DFT results

SCAN predicts that hexagonal TlNaS₂ (P-6m2, #187) has a V/N of 26.1 Å³/atom.
r2SCAN meta-GGA gives orthorhombic InB₄N₅ (Imm2, #44) a V/N of 7.4 Å³/atom.
DFT (PBEsol) gives 10H-ZnS (P63mc) (-1.5% biaxial strain in the (11-20) plane) a V/N of 18.9 Å³/atom. In the lab, unstrained ZnS (10-layer polytype, P63mc) shows a volume of 19.76 Å³/atom (diffraction).
PET-OMat-S (machine-learned potential) gives Sc3Zr3Ru3Cu2Pt (Imm2) a V/N of 17.4 Å³/atom.
r2SCAN meta-GGA gives MgCN2 (P63/mmc) a V/N of 10.8 Å³/atom.
DFT-LDA predicts that SnHfO3 (R3m) (-4.5% biaxial strain in the (0001) plane) has a V/N of 13.2 Å³/atom.
DFT (PBEsol) predicts that ZnBi2SnO6 (R3) has a V/N of 13.4 Å³/atom.
PET-MAD-S 1.6 (machine-learned potential) gives cubic AuLi₄Cl₃ (Pm-3m, #221) a V/N of 17.8 Å³/atom.
HISS gives tetragonal InAgZr₂ (P4/mmm, #123) a V/N of 20.9 Å³/atom.
MACE-MPA-0 (machine-learned potential) gives Sn3Ge5 (Cm) (+2% biaxial strain in the (001) plane) a V/N of 28.2 Å³/atom.
r2SCAN+rVV10 gives monoclinic V₃Li₂NaO₆ (Cm, #8) a V/N of 8.6 Å³/atom.
HSE06 hybrid DFT gives Ag2AcScSe4 (P2/m) a V/N of 25.4 Å³/atom.